Calculated properties

| compound | symmetry | case | method | remark | result | experiment |
|---|---|---|---|---|---|---|
| Sn2TiSe4Te2 | C2/m | - | DFT-LDA | - | frequency of the lowest Γ-point optical mode (negative values denote imaginary frequencies) -25.34 1/cm | - |
| defect chalcopyrite HgAl2Te4 | - | - | DFT (PBEsol) | - | hole effective mass mh* harmonically averaged over directions 0.235 m0; shear modulus (VRH average) 17.39 GPa; Hill Young's modulus EH 43.81 GPa; single-crystal elastic constant C11 44.88 GPa; single-crystal elastic constant C12 19.41 GPa | - |
| Ru6GeSi2 | P-62m, no. 189 | on the lattice of Pd6GeSi2 | r2SCAN meta-GGA | - | density of electronic states g(E) within roughly 0.2 eV on either side of the Fermi level 0.894 states/eV per atom; spin polarization near EF -27.28 %; largest local spin magnetic moment μ_spin 0.880 μ_B | - |
| CsGaPH | P3m1, no. 156 | - | DD-RSH-CAM | - | calculated bandgap energy 2.45 eV | - |
| AgRhS2 | R-3m | - | DFT (PBEsol) | - | calculated bandgap energy 0.60 eV | - |
| SrIrNiZn | R3m | - | DFT (PBEsol) | - | ρ0λ averaged over transport directions 16.84 10⁻¹⁶ Ω m²; ρ0λ within the basal plane 12.76 10⁻¹⁶ Ω m²; out-of-plane (c-axis) ρλ product 46.93 10⁻¹⁶ Ω m²; Hill-averaged Poisson ratio 0.323; speed of sound (longitudinal, polycrystalline) 3.873 km s⁻¹; transverse wave speed cT in a polycrystalline solid 1.982 km s⁻¹ | - |
| Cu2Al | I4/mmm, no. 139 | - | SevenNet-0 (machine-learned potential) | - | V/N 12.7 Å³/atom | - |
| Na4Pt2S2TeSe | Cm, no. 8 | - | r2SCAN meta-GGA | - | frequency of the lowest Γ-point optical mode (negative values denote imaginary frequencies) 74.27 1/cm | - |
| Cd2HgMgSe4 | Pmm2, no. 25 | - | r2SCAN meta-GGA | - | frequency of the lowest Γ-point optical mode (negative values denote imaginary frequencies) 24.52 1/cm | - |
| Heusler Co2MnGa | Fm-3m, no. 225 | +1.5% uniaxial strain along [111] | MS-PBEl | - | density of electronic states g(E) within roughly 0.2 eV on either side of the Fermi level 0.587 states/eV per atom; mean Fermi velocity ⟨vF⟩ 2.267 10⁵ m/s; spin polarization near EF 54.53 %; largest local spin magnetic moment μ_spin 2.813 μ_B; strain energy 2.665 meV/atom; stress along the uniaxial loading direction (positive for tension) 5.150 GPa | unstrained Co2MnGa (L21, Fm-3m): ordered moment = 3 μB (for Mn) |
| CsCl-type FeV | - | -3% biaxial strain in the (001) plane | PET-OMat-S (machine-learned potential) | without LO-TO splitting | highest Γ-point phonon frequency 213 1/cm | - |
| Ti2WRh3 | P4/mmm, no. 123 | - | HSE06 hybrid DFT | - | density of electronic states g(E) within roughly 0.2 eV on either side of the Fermi level 0.515 states/eV per atom | - |
| Li2O | P42/mnm, no. 136 | +2% biaxial strain in the (001) plane | PET-OMAD-S (machine-learned potential) | - | V/N 9.6 Å³/atom | unstrained Li2O (Fm-3m): volume = 8.19 Å³/atom (diffraction) |
| NbMo2 | Fd-3m, no. 227 | - | DFT (PBEsol) | doubtful: two programs disagree under PBEsol | λ 2.734 | - |
| Cd5HgS4Se2 | P-3m1, no. 164 | - | r2SCAN meta-GGA | - | enthalpy of formation -0.59 eV/atom | - |
| NbRuRhAl | P4mm, no. 99 | - | LAK | - | density of electronic states g(E) within roughly 0.2 eV on either side of the Fermi level 0.574 states/eV per atom; mean Fermi velocity ⟨vF⟩ 4.365 10⁵ m/s | - |
| LaScNiCu | Amm2, no. 38 | - | PET-OMat-S (machine-learned potential) | - | frequency of the lowest Γ-point optical mode (negative values denote imaginary frequencies) 98.36 1/cm | - |
| GaAl2N3 | I-4m2, no. 119 | at 1.5 GPa | r2SCAN meta-GGA | without LO-TO splitting | highest Γ-point phonon frequency 797 1/cm | - |
| LaNiBN | P4/nmm, no. 129 | - | PET-OMAD-S (machine-learned potential) | without LO-TO splitting | highest Γ-point phonon frequency 1084 1/cm | - |
| Nb4N5 | I4/m, no. 87 | +1.6% biaxial strain in the (001) plane | LAK | - | density of electronic states g(E) within roughly 0.2 eV on either side of the Fermi level 0.239 states/eV per atom | - |
| Cu2Al2SeSTe2 | C2 | +3% uniaxial strain along [010] | DFT-LDA | - | calculated bandgap energy 0.68 eV | - |
| La2PdIrAl4 | Amm2, no. 38 | - | optB88-vdW | - | density of electronic states g(E) within roughly 0.2 eV on either side of the Fermi level 0.756 states/eV per atom | - |
| CaAlAsO | P63mc, no. 186 | - | DFT (PBEsol) | - | hole effective mass mh* harmonically averaged over directions 0.322 m0; shear modulus (VRH average) 42.81 GPa; Hill Young's modulus EH 107.2 GPa; single-crystal elastic constant C11 141.0 GPa; single-crystal elastic constant C12 49.23 GPa | - |
| AgCdAsS4 | I-4 | - | HSE06 hybrid DFT | - | calculated lowest direct band-gap energy E_dir 2.589 eV | - |